Computed values

Rb5TeCl3 [P4/nmm, #129]; r2SCAN+rVV10; average volume per atom: 36.3 A^3/atom
PdPt6Ga2 [P63/mcm, #193]; GGA-PBEsol; average volume per atom: 14.8 A^3/atom
Gd2PtAl4Si2 [I4/mmm, #139]; r²SCAN; average volume per atom: 19.1 A^3/atom
NaLuO2 [C2/m]; GGA-PBEsol; average volume per atom: 12.7 A^3/atom
BiGaS3 [Ama2]; optB86b-vdW; average volume per atom: 25.7 A^3/atom
YbAuZn [Pnma, #62]; r²SCAN; average volume per atom: 20.3 A^3/atom
PtBiSb [P213, #198]; r2SCAN+rVV10; average volume per atom: 24.0 A^3/atom
NpPd2Si2 [I4/mmm, #139]; r²SCAN; average volume per atom: 17.4 A^3/atom
KCu3S2 [C2/m, #12]; r²SCAN; average volume per atom: 18.9 A^3/atom
FeAsP3 [P21, #4]; r2SCAN+rVV10; average volume per atom: 15.0 A^3/atom
CuZnF3 [R-3c, #167]; r²SCAN; average volume per atom: 11.4 A^3/atom
LaNi2Si2 [I4/mmm, #139]; r2SCAN+rVV10; average volume per atom: 16.1 A^3/atom
Ho3Ni3C2 [Imm2, #44]; r²SCAN; average volume per atom: 15.8 A^3/atom
NbAs2 [C2/m, #12]; r2SCAN+rVV10; average volume per atom: 18.0 A^3/atom [lab value: volume = 18.01 Å³/atom (295 K, diffraction)]
ThRu3B2 [P6/mmm, #191]; r²SCAN; average volume per atom: 13.5 A^3/atom [lab value: volume = 13.54 Å³/atom (diffraction)]
LaAl [Cmcm, #63]; GGA-PBE; average volume per atom: 29.5 A^3/atom
Cs2Pd3Hg4Tl [R-3m]; r²SCAN; average volume per atom: 29.6 A^3/atom
Rb2LiTlCl6 [Fm-3m, #225]; r2SCAN+rVV10; average volume per atom: 26.4 A^3/atom
PoO2 [Fm-3m]; r2SCAN+rVV10; average volume per atom: 13.4 A^3/atom [lab value: volume = 14.93 Å³/atom (diffraction)]
LuRu2 [Fd-3m, #227]; r²SCAN; average volume per atom: 17.0 A^3/atom
Zn4B6O13 [I-43m, #217]; r²SCAN; average volume per atom: 9.1 A^3/atom [lab value: volume = 9.09 Å³/atom (diffraction)]
Ca2Ta2O7 [Fd-3m]; r²SCAN; average volume per atom: 12.9 A^3/atom [lab value: volume = 12.67 Å³/atom (diffraction)]
WSI [F-43m, #216]; HSE06+D3; average volume per atom: 21.8 A^3/atom
Ba2AgGe [Pmmn, #59]; GGA-PBE; average volume per atom: 35.4 A^3/atom